Computed values

Crystal & Symmetry & System & Functional & Result & experiment \\
\hline
rock-salt SrO & - & ε_biax = +0.5% in the (111) plane & GLLB-SC & theoretical energy gap 6.94 eV & unstrained SrO (Fm-3m): band gap 5.7 eV \\
HfZr2C3 & I4/mmm & at the lattice parameters of HfTa2C3 & DFT-PBEsol & mean nearest-neighbour distance 2.235 Å; average nearest-neighbor distance at the 6-coordinate Zr site 2.247 Å & - \\
TeS3 & R-3c & - & DFT (LDA) & density of states N(E) averaged over approximately E_F ± 0.2 eV 0.602 states/eV per atom & - \\
galena (PbS) & - & 1 GPa & DFT-PBEsol & volume 25.3 A^3/atom & PbS (Fm-3m) at ambient pressure: volume 25.86 Å³/atom (120 K, diffraction) \\